## ZrTiGe2S8 (space group Immm)
SCAN results
remark: doubtful: it includes the strain energy of another functional's geometry
formation energy per atom: -0.79 eV per atom

## Ba2BiTaO6 (space group P4/mmm)
SevenNet-0 (machine-learned potential) results
formation energy per atom: -2.44 eV per atom

## WMo3Te8 (space group Pm)
r2SCAN+rVV10 results
remark: doubtful: it includes the strain energy of another functional's geometry
formation energy per atom: -0.22 eV per atom

## nickel monosilicide (space group Pmmn)
LAK results
remark: doubtful: it includes the strain energy of another functional's geometry
formation energy per atom: -0.29 eV per atom
expt.: NiSi (Pnma): formation enthalpy = -86.3 kJ/mol

## EuPt4In4 (space group P6_3/mmc)
PBE+U results
formation energy per atom: -0.55 eV per atom

## GeZnO2 (space group Cmmm)
DFT (PBE) results
formation energy per atom: -0.99 eV per atom

## SrTaSbO6 (space group F-43m)
DFT (PBEsol) results
formation energy per atom: -2.42 eV per atom

## Ta2O5 (space group P-1)
AM05 results
formation energy per atom: -2.87 eV per atom
expt.: Ta2O5 (phase not stated): formation enthalpy = -2100 kJ/mol, or -3.1 eV/atom (298 K)